Within BLYP, RuIrO4 in P-421m is found to have a computed band gap of 0.0 eV.
Within DFT-PBEsol, CuInO2 (copper indium oxide) in P4mm is found to have a computed band gap of 0.0 eV.
Within PBE0, Ta3VO10 in Pm (-1% biaxial strain in the (001) plane) is found to have a computed band gap of 3.6 eV.
A sheet of SnSe (+1% biaxial strain in its plane) was studied in PW91, where its computed band gap equals 1.1 eV.
Cs2Pb2Cl3Br3 in Pmmm (+0.8% uniaxial strain along [010]) was studied in DFT-PBEsol, where its computed band gap equals 1.4 eV. In the lab, unstrained CsPbBr1.5Cl1.5 (alloy, Pnma) shows a band gap of 2.72 eV.
Within DFT (r2SCAN), CeRu2Si2 in I4/mmm (-1% biaxial strain in the (001) plane) is found to have a computed band gap of 0.0 eV. Measurements on unstrained CeRu2Si2 (tetragonal, I4/mmm) find a band gap of 0 eV (a metal, no gap).
Within PBE+D3(BJ), Al4PSbAs2 in I-4 (+1.6% biaxial strain in the (001) plane) is found to have a computed band gap of 1.0 eV.
Within WC, Zr5CuSb3 in P63/mcm is found to have a computed band gap of 0.0 eV.
Within PBE0@PBE, InGa5P6 in Cm (-1.5% biaxial strain in the (001) plane) is found to have a computed band gap of 2.7 eV.
ZrW2N3 in P-3m1 was studied in SCAN, where its computed band gap equals 0.0 eV.
Within PW91, Ca2TiSnO6 in P4/mmm is found to have a computed band gap of 1.9 eV.
Within PBEsol0, InAl2As3 in P3m1 (-3% biaxial strain in the (0001) plane, other dimensions held) is found to have a computed band gap of 2.1 eV.
InGaSbAs in Pmm2 was studied in PBEsol+D3, where its computed band gap equals 0.0 eV.
Within B3LYP, Pb2HfSnO6 in P4/mmm is found to have a computed band gap of 4.1 eV.
Li8SnO6 in P63cm was studied in DFT-PBEsol, where its computed band gap equals 2.4 eV.
SrSnTi2O6 in I-42m was studied in mBJ, where its computed band gap equals 1.6 eV.
TiCoCu2 in P4mm (+1.5% biaxial strain in the (001) plane) was studied in DFT (r2SCAN), where its computed band gap equals 0.0 eV.
Within GLLB-SC, TiSiO4 (titanium orthosilicate) in Cmmm (-0.75% biaxial strain in the (001) plane) is found to have a computed band gap of 3.0 eV.
Within DFT-PBEsol, ScGaAl6N8 in C2/m (+1.5% biaxial strain in the (100) plane, other dimensions held) is found to have a computed band gap of 2.6 eV.
SrBaZr2O6 in P4/mmm (on the lattice of SrPbZr2O6) was studied in PBE0@PBE, where its computed band gap equals 5.8 eV.
ordered Al0.5In0.5N in P3m1 was studied in GW (G0W0@PBE), where its computed band gap equals 1.9 eV. In experiments on Al0.5In0.5N (alloy, wurtzite, P63mc), the optical gap is 2.56 eV (film, sputtered on sapphire, degenerate n-type 10^20-10^21 cm-3, Burstein-Moss shifted).
NiCoN2Cl2 in Amm2 (on the lattice of NiZnN2Cl2) was studied in DFT (r2SCAN), where its computed band gap equals 0.0 eV.
Within DFT-PBEsol, rutile CrO2 in P42/mnm (+1.5% uniaxial strain along [001]) is found to have a computed band gap of 0.0 eV.
MnS2 in Fd-3m (spins ferromagnetic) was studied in DFT-PBE, where its computed band gap equals 0.0 eV. In the lab, MnS2 (Pa-3) shows a band gap of 2.0 eV (approximate value quoted from Zhou et al.).
Within GFN1-xTB (tight binding), AlB3N2P2 in P3m1 (+1.2% biaxial strain in the (0001) plane) is found to have a computed band gap of 0.0 eV.
ordered Mg0.2Zn0.8O in I-4m2 (-4.5% biaxial strain in the (100) plane) was studied in DFT (r2SCAN), where its computed band gap equals 1.5 eV. When Mg0.2Zn0.8O (wurtzite, P63mc) is measured, the band gap is 3.58 eV (film, 300 K, UV-Vis transmittance and reflectance).
Within TPSS, W3Ru in P2/m is found to have a computed band gap of 0.0 eV.
Cs4WSO6 in P3 was studied in DFT (LDA), where its computed band gap equals 2.2 eV.
Within HSE06@PBE, Sr2HfZrO6 in P4/mmm is found to have a computed band gap of 5.4 eV.
Within rev-vdW-DF2, ordered Hf0.5Zr0.5O2 in Pc (+0.5% biaxial strain in the (100) plane) is found to have a computed band gap of 4.0 eV.
Within HSE03, Sc3GaAlN5 in R3m is found to have a computed band gap of 1.6 eV.
Within DFT-PBEsol, ordered ZnS0.5Se0.5 in P3m1 (-2.4% biaxial strain in the (0001) plane) is found to have a computed band gap of 1.4 eV.